DFT results

compound; symmetry; system; theory; calculated direct gap Eg,dir [eV]; experiment
α-UO3(10-10); P-3m1; slab thickness = 19.5 Å; TASK; 2.206; bulk UO3 (P21): band gap 2.17 eV (experimental value quoted from Idriss)